DFT results

At the HSE06 level, TiTaMnNi (space group No. 216) (under biaxial strain of -0.5% in the (001) plane) shows a calculated band gap of 0.00 eV.
According to PBEsol, PdPtIn₂ (space group No. 225) has a bulk modulus of 150 GPa.
According to PBEsol, ScPO₄ (space group No. 14) has a bulk modulus of 215 GPa.
According to r2SCAN+SOC, In2GaAs2Sb (space group P3m1) (-0.8% uniaxial strain along [0001]) has a volume of 28.6 Å³/atom.
According to r2SCAN, Cd2Zn3O5 (space group R-3m) has a formation energy of -1.40 eV/atom.
According to r2SCAN, Si₆CSn₄Ge (space group No. 1) has a volume of 22.5 Å³/atom.
At the TM level, Sc₂Se (space group No. 129) shows a calculated band gap of 0.00 eV.
According to PBEsol, CaZnAl4 (space group F-43m) (remark: without LO-TO splitting) has a highest zone-center phonon frequency of 405 cm-1.
At the LDA level, CaMgIn2 (space group Fm-3m) shows a longitudinal speed of sound in a polycrystal of 3.791 km/s, a transverse speed of sound in a polycrystal of 2.020 km/s and an elastic Debye temperature of 234.7 K.
At the r2SCAN level, Ti₃FeAl₄ (space group No. 123) shows an elastic constant C33 of 168.7 GPa, an elastic constant C44 of 125.4 GPa, a Poisson's ratio (Hill average) of 0.240, a longitudinal speed of sound in a polycrystal of 7.532 km/s, a transverse speed of sound in a polycrystal of 4.407 km/s and an elastic Debye temperature of 591.2 K.
At the HSE06 level, Li₃LaBi₂ (space group No. 164) shows a lattice constant a of 4.712 Å, a lattice constant c of 7.565 Å, a density of 6.595 g/cm³ and a mean distance to the nearest neighbour of 2.928 Å. In experiments on it, a = 4.701, c = 7.543 Å (200 K, diffraction).
At the WC level, YGa₆AlN₈ (space group No. 111) shows a mean electron effective mass of 0.20 m_e.
At the BEEF-vdW level, NiAl₃ (space group No. 47) (remark: doubtful) shows a mean Fermi velocity of 7.041 10⁵ m/s.
According to PBEsol, Ba₂GaO₃Cl (space group No. 129) has a static dielectric constant of 17.0.
At the r2SCAN+D3(BJ) level, Hf₄Si₂AsPTe₄ (space group No. 121) shows a volume of 22.4 Å³/atom.
At the PBEsol level, Be3ZnSe4 (space group P-43m) shows a density of 4.638 g/cm³, a mean distance to the nearest neighbour of 2.265 Å, a lattice constant a of 5.268 Å, a mean distance from Zn to its 4 nearest neighbours of 2.391 Å and a mean distance from Be to its 4 nearest neighbours of 2.247 Å.
According to HSE06, LaNiAuGa (space group No. 160) has a formation energy of -0.59 eV/atom.
According to r2SCAN+rVV10, Sc₃N (space group No. 167) has a density of states within about 0.2 eV of the Fermi level of 1.161 states/eV per atom.
At the rev-vdW-DF2 level, ScNbIn (space group No. 107) shows a density of states within about 0.2 eV of the Fermi level of 0.974 states/eV per atom and a mean Fermi velocity of 2.402 10⁵ m/s.
According to PBEsol, Na₂CuAg₃Cl₆ (space group No. 5) (remark: without LO-TO splitting) has a highest zone-center phonon frequency of 243 cm-1.
According to HSE06, chalcopyrite ZnSiAs₂ has a calculated band gap of 1.77 eV. As measured, it has a band gap of 1.7 eV (chalcopyrite, 298 K).
According to r2SCAN, ordered MgS₀.₂Se₀.₂Te₀.₆ (space group No. 160) has a lowest optical phonon at the zone centre (negative if imaginary) of 29.45 cm⁻¹.
At the PBEsol level, SrGa₄O₇ (space group No. 15) (remark: without LO-TO splitting) shows a highest zone-center phonon frequency of 800 cm-1.
At the PBEsol level, W₅Al (space group No. 65) shows an electron-phonon coupling constant λ of 0.950 and an electrons' mean free path at 300 K of 3.464 nm.
According to HSE06, Co2NiCu3Sn6 (space group R-3) (at 16 GPa) has a density of states within about 0.4 eV of the Fermi level of 0.348 states/eV per atom.
According to PET-OMAD-S (machine-learned potential), Ca4BiTe2Cl (space group I4/mmm) has a volume of 30.5 Å³/atom.
According to LDA, LiIn₂NbO₆ (space group No. 146) (remark: doubtful: it includes the strain energy of another functional's geometry) has a formation energy of -2.35 eV/atom.
According to r2SCAN, Al2ZnGeO6 (space group R3) (remark: without LO-TO splitting) has a highest zone-center phonon frequency of 733 cm-1.
According to r2SCAN, ordered Sr₂PCl₀.₅Br₀.₅ (space group No. 10) has a lowest optical phonon at the zone centre (negative if imaginary) of 64.78 cm⁻¹, a mean electronic relative permittivity of 4.791 and a long-wavelength refractive index (mean over directions) of 2.189.
At the MACE-MPA-0 (machine-learned potential) level, Mn₃GaN (space group No. 123) (remark: not the ground state) shows a volume of 11.0 Å³/atom. In experiments on Mn3GaN (Pm-3m), the volume is 11.85 Å³/atom (diffraction).
According to r2SCAN, Mg₂PdAg (space group No. 225) has a volume of 16.8 Å³/atom.
According to PET-OMat-S (machine-learned potential), Fe8Ga (space group I4/mmm) has a bulk modulus of 130 GPa.